PBEsol run on Pt2CuAl in I-4m2 (remark: doubtful) finished: mean Fermi velocity = 6.562 10⁵ m/s
PBEsol run on hexagonal InAg2Sb (indium silver antimonide) in P-6m2 finished: volume = 22 Å³ per atom
PBEsol run on cubic LiNi2Si (lithium nickel silicide) in Fm-3m (remark: without LO-TO splitting) finished: top optical phonon = 519 cm⁻¹
PBEsol run on tetragonal Co2HfSi2 (cobalt hafnium silicide) in I4/mmm finished: bulk modulus = 207 GPa
PBE+D3 run on tetragonal MgZn2Te3 (magnesium zinc telluride) in I-4m2 finished: energy of formation = -0.6 eV per atom
MEAM (force field) run on wurtzite AlN in P63mc, -3% uniaxial strain along [1-100] finished: volume = 10 Å³ per atom [measured: unstrained AlN (P63mc): volume 10.43 Å³/atom (diffraction)]
HSE06@PBE run on α-CaF2, +1% biaxial strain in the (111) plane finished: computed smallest direct gap = 9.713 eV [measured: unstrained CaF2 (Fm-3m): smallest direct gap 12.1 eV (far-UV reflectance)]
r²SCAN run on tetragonal LaCo2B2 (lanthanum cobalt boride) in I4/mmm, +2% uniaxial strain along [001] finished: density of states within about 0.2 eV of the Fermi level = 0.419 states/eV per atom, Drude plasma energy (mean over directions) = 3.830 eV, Drude plasma energy (in the basal plane) = 3.640 eV, Drude plasma energy (along c) = 4.185 eV, resistivity times mean free path, ρλ (mean over directions) = 14.45 10⁻¹⁶ Ω m², resistivity times mean free path, ρλ (in the basal plane) = 15.78 10⁻¹⁶ Ω m²
PBE run on tetragonal PdS (palladium sulfide) in P4_2/mmc (remark: doubtful: it includes the strain energy of another functional's geometry) finished: energy of formation = -0.4 eV per atom [measured: PdS (P42/m): formation enthalpy -75 kJ/mol]
PBEsol run on zinc-blende BeS finished: Poisson's ratio (Hill average) = 0.222, longitudinal speed of sound in a polycrystal = 8.769 km/s, transverse speed of sound in a polycrystal = 5.240 km/s, elastic Debye temperature = 713.4 K
MACE-MPA-0 (machine-learned potential) run on CdSe in Fm-3m finished: energy relative to the wurtzite structure = 151.2 meV/atom
PBEsol run on tetragonal ordered AlP0.5Sb0.5 in P-4m2 (remark: without LO-TO splitting) finished: top optical phonon = 385 cm⁻¹
LDA run on IrRh in P4/mmm finished: bulk modulus = 365 GPa
PBEsol run on layered α-LiAlO2 finished: shear modulus (Hill average) = 109.4 GPa, Young's modulus (Hill average) = 263.8 GPa, elastic constant C11 = 414.7 GPa, elastic constant C12 = 88.49 GPa, elastic constant C13 = 31.98 GPa
PBEsol run on B1 ZrC finished: electron-phonon coupling constant λ = 0.172, electrons' mean free path at 300 K = 22.20 nm
PBE run on trigonal TiMoSi (titanium molybdenum silicide) in P3m1 finished: density of states within about 0.2 eV of the Fermi level = 0.636 states/eV per atom, mean Fermi velocity = 3.007 10⁵ m/s